## WPdSi in Cm
PBEsol results
formation enthalpy: -0.2 eV/atom

## Bi<sub>2</sub>GaInS<sub>6</sub> in P-6m2
GLLB-SC results
direction-averaged hole mass m<sub>h</sub> (harmonic mean): 0.738 mₑ

## Ni<sub>3</sub>Ag<sub>3</sub>Sn<sub>2</sub> in Pm
PBEsol results
formation enthalpy: 0.0 eV/atom

## MnGeO3 in R3c, at 10 GPa
mBJ results
remark: not the ground state
maximum atom-resolved spin moment: 4.531 Bohr magnetons
measured: MnGeO3 (orthopyroxene (enstatite type), Pbca) at ambient pressure: ordered moment 4.37 μB (for Mn, 1.1 K, first Mn sublattice, neutron diffraction)

## BaSrTe<sub>2</sub>O<sub>6</sub> in Pm, +3% biaxial strain in the (001) plane
LDA results
atomic volume: 17 Å³ per atom

## Ru<sub>4</sub>GeSi in P-6m2
PBEsol results
volumetric mass density: 10.44 g/cc
average distance from each atom to its closest neighbor: 2.480 Å
a: 4.205 Å
lattice constant c: 5.246 Å
mean first-shell distance at the Ru site: 2.698 Å

## W3MoS4Se4 in Pm
PBE+D3(BJ) results
formation enthalpy: -0.8 eV/atom

## TiMoN<sub>2</sub> in R-3m
PBEsol results
atomic volume: 10 Å³ per atom

## Ba<sub>3</sub>Sn<sub>2</sub> in P4<sub>3</sub>2<sub>1</sub>2, +0.5% uniaxial strain along [001]
PBEsol results
atomic volume: 38 Å³ per atom

## GaP in R-3m, -2.4% biaxial strain in the (10-10) plane
PBE results
lowest zone-center optical phonon frequency (negative if imaginary): 66.02 1/cm

## Mg<sub>2</sub>SiO<sub>4</sub> in I4/mmm
SevenNet-l3i5 (machine-learned potential) results
formation enthalpy: -2.4 eV/atom
measured: Mg2SiO4 (Pnma): formation enthalpy -2177 kJ/mol, or -3.223 eV/atom (298 K, Kubaschewski's thermochemical tables)

## Sr<sub>2</sub>OSe in R-3m, on the lattice of Sr2OTe
PBE results
mean clamped-ion dielectric constant: 4.784

## Hf2ZrS6 in C2/m, -4.5% biaxial strain in the (001) plane
PBE+D3(BJ) results
atomic volume: 20 Å³ per atom

## PbGe<sub>2</sub>SiS<sub>5</sub> in Cm
PET-OMat-S (machine-learned potential) results
atomic volume: 23 Å³ per atom

## HfTiSi2O8 in Pm, -2% biaxial strain in the (001) plane
PBE results
a: 4.361 Å
b-axis lattice constant: 2.859 Å
lattice constant c: 9.266 Å
volumetric mass density: 5.902 g/cc
average distance from each atom to its closest neighbor: 1.853 Å
shortest bond length from Ti to its first coordination sphere: 1.905 Å

## TiVO<sub>4</sub> in P2<sub>1</sub>/m
MACE-MPA-0 (machine-learned potential) results
remark: without LO-TO splitting
maximum zone-center phonon frequency (no LO-TO splitting): 945 1/cm

## ZrPCl in P3m1, +1.2% biaxial strain in the (0001) plane
PET-OMAD-S+D3(BJ) (machine-learned potential) results
remark: without LO-TO splitting
maximum zone-center phonon frequency (no LO-TO splitting): 346 1/cm

## In in Fm-3m
MACE-MPA-0 (machine-learned potential) results
bulk modulus: 29 GPa
measured: In (I4/mmm): bulk modulus 41.1 GPa (300 K)

## Mo2SSe3 in P-6m2, +1.5% biaxial strain in the (0001) plane
PET-MAD-S 1.6+D3(BJ) (machine-learned potential) results
atomic volume: 20 Å³ per atom

## Sc<sub>2</sub>InBN<sub>4</sub> in P2/m
PBEsol results
remark: doubtful: the gap is so narrow that the bands may be inverted
direction-averaged hole mass m<sub>h</sub> (harmonic mean): 0.633 mₑ

## InP, +1% uniaxial strain along [111]
WC results
electron effective mass: 0.04 mₑ
measured: unstrained InP (F-43m): electron mass 0.077 m_e (at Γ)

## Ca2TiSnO6 in P4/mmm
PBEsol results
lowest zone-center optical phonon frequency (negative if imaginary): -156.8 1/cm

## alpha-Co in P6<sub>3</sub>/mmc, +3.6% biaxial strain in the (0001) plane, other dimensions held
r2SCAN results
net magnetic moment μ: 1.8 μ_B/atom
measured: unstrained Co (P63/mmc): saturation moment per atom 1.72 μB (single crystal, Magnetization curves down to 2.4 K)

## CoAs2 in P21/c
r²SCANh results
remark: doubtful: the step to a band edge, which was taken from another method's bands, may not hold here
computed E<sub>gap</sub>: 0.6 eV
measured: band gap 0.35 eV (thermal gap, approximate)

## NaAuSe in P4/nmm
PBEsol results
formation enthalpy: -0.4 eV/atom

## CoNiCu in P3m1, -0.8% uniaxial strain along [11-20]
MACE-MPA-0 (machine-learned potential) results
atomic volume: 11 Å³ per atom

## Cd4Te3Se in P-43m, +3% biaxial strain in the (111) plane, other dimensions held
PBE+D3(BJ) results
remark: without LO-TO splitting
maximum zone-center phonon frequency (no LO-TO splitting): 150 1/cm

## InAlPSb in Pmm2
PET-OMat-S (machine-learned potential) results
lowest zone-center optical phonon frequency (negative if imaginary): 65.17 1/cm

## Al in Fm-3m, -2.4% biaxial strain in the (110) plane
PBE results
volumetric mass density: 2.769 g/cc
average distance from each atom to its closest neighbor: 2.787 Å
shortest bond length from Al to its first coordination sphere: 2.787 Å
largest Al–ligand distance in the first coordination shell: 2.947 Å
out-of-plane strain normal to (110): 3.203 %
measured: unstrained Al (Fm-3m): density 2.7 g/cm³ (cast)

## La<sub>3</sub>Ti<sub>2</sub>N<sub>3</sub>O<sub>4</sub> in I-4m2, -4.5% biaxial strain in the (001) plane
PBEsol results
a: 3.729 Å
lattice constant c: 21.55 Å
volumetric mass density: 6.857 g/cc
average distance from each atom to its closest neighbor: 2.119 Å
shortest bond length from La to its first coordination sphere: 2.384 Å
largest La–ligand distance in the first coordination shell: 2.954 Å

## BiInTa<sub>2</sub>Se<sub>8</sub> in P2, at 1.5 GPa
PBE+D3(BJ) results
atomic volume: 24 Å³ per atom

## NbWSe<sub>2</sub>Te<sub>2</sub> in P3m1
optB88-vdW results
atomic volume: 25 Å³ per atom